Calculated properties

Within r2SCAN, Hf incorporated on the Ti sublattice in Ti₃AuC [Pm-3m, cubic] (1-in-21 replacement) is found to have an a of 4.178 Å, an average distance from the dopant site to its 2 nearest neighbors of 2.179 Å and a lattice volume change on a per-atom basis of 1.078 %. Se incorporated on the P sublattice (site 1 of 2) in Mg₂Sn₂P₃As [C2, monoclinic] (1-in-12 replacement) was studied in r2SCAN, where its a equals 13.29 Å, its b equals 5.892 Å, its unit-cell edge length c equals 5.996 Å, its average distance from the dopant site to its 4 nearest neighbors equals 2.673 Å and its lattice volume change on a per-atom basis equals 1.157 %. Within r2SCAN, Fe substituting for Co (site 1 of 8) in NbVCo2Ge2 [Pm] (1 in 16) is found to have an a of 7.891 Å, a b of 3.948 Å, a unit-cell edge length c of 11.83 Å, an average distance from the dopant site to its 8 nearest neighbors of 2.435 Å and a lattice volume change on a per-atom basis of 0.266 %. Within r2SCAN, Sr2InSbO6 [P21/c] is found to have an a of 5.736 Å, a b of 5.754 Å and a unit-cell edge length c of 9.926 Å. La incorporated on the Ca sublattice in Ca₂ScRh₇P₃ [I-4m2, tetragonal] (1-in-4 replacement) was studied in r2SCAN, where its a equals 4.018 Å, its unit-cell edge length c equals 26.33 Å, its average distance from the dopant site to its 15 nearest neighbors equals 3.111 Å and its lattice volume change on a per-atom basis equals 1.326 %. Within r2SCAN, P incorporated on the O sublattice (next to 4 La) in La₂SnO₅ [Pbam, orthorhombic] (1-in-20 replacement) is found to have an a of 6.727 Å, a b of 9.799 Å, a unit-cell edge length c of 3.447 Å, an average distance from the dopant site to its 4 nearest neighbors of 2.637 Å and a lattice volume change on a per-atom basis of 4.264 %. YVO₄ [I4₁/amd, tetragonal] was studied in PBEsol, where its a equals 7.111 Å and its unit-cell edge length c equals 6.242 Å. Experimentally, it has a = 7.12, c = 6.29 Å (zircon). Within r2SCAN, Si substituting for As in CuAsSe [Pnma] (1 in 8) is found to have an a of 11.73 Å, a b of 3.875 Å, a unit-cell edge length c of 5.595 Å, an average distance from the dopant site to its 4 nearest neighbors of 2.379 Å and a lattice volume change on a per-atom basis of -1.082 %. Within r2SCAN, Pt incorporated on the Pd sublattice in Cs₂PbPdCl₆ [Fm-3m, cubic] (1-in-4 replacement) is found to have an a of 10.61 Å, an average distance from the dopant site to its 6 nearest neighbors of 2.460 Å and a lattice volume change on a per-atom basis of 0.438 %. Within r2SCAN, C substituting for N (site 4 of 7) in Sc4Al3N7 [Cm] (1 in 21) is found to have an a of 10.13 Å, a b of 3.063 Å, a unit-cell edge length c of 9.223 Å, an average distance from the dopant site to its 6 nearest neighbors of 2.205 Å and a lattice volume change on a per-atom basis of 0.597 %. Within r2SCAN, Sr incorporated on the Ru sublattice in RuO₂ [P4₂/mnm, tetragonal] (1-in-8 replacement) is found to have an a of 4.616 Å, a unit-cell edge length c of 3.122 Å, an average distance from the dopant site to its 6 nearest neighbors of 2.298 Å and a lattice volume change on a per-atom basis of 6.638 %. Within r2SCAN, CdIn2GeAs4 [I-42m] is found to have an a of 6.055 Å and a unit-cell edge length c of 11.73 Å. Within r2SCAN, Nb incorporated on the Cu sublattice (site 2 of 2) in famatinite-type Cu₃AsSe₄ (1-in-15 replacement) is found to have an a of 5.593 Å, a unit-cell edge length c of 11.29 Å, an average distance from the dopant site to its 4 nearest neighbors of 2.418 Å and a lattice volume change on a per-atom basis of 3.060 %. Within PBEsol, orthorhombic InS is found to have an a of 4.364 Å, a b of 10.70 Å and a unit-cell edge length c of 3.949 Å. In the lab, InS (Pnnm) shows a = 4.451, b = 10.65, c = 3.946 Å (orthorhombic, single crystal, 275 K, single-crystal X-ray diffraction, on the paper's own axes). Se substituting for Sb (13-fold site) in Ti2Fe3Sb2 [R3m] (1 in 8) was studied in r2SCAN, where its a equals 4.288 Å, its unit-cell edge length c equals 20.62 Å, its average distance from the dopant site to its 13 nearest neighbors equals 2.812 Å and its lattice volume change on a per-atom basis equals 6.094 %. Hf₂NiC [Cmcm, orthorhombic] was studied in r2SCAN, where its a equals 3.342 Å, its b equals 20.29 Å, its unit-cell edge length c equals 3.394 Å, its crystal density equals 12.34 g/cc, its avg. NN distance r_NN equals 2.279 Å and its closest atom–atom distance equals 2.236 Å.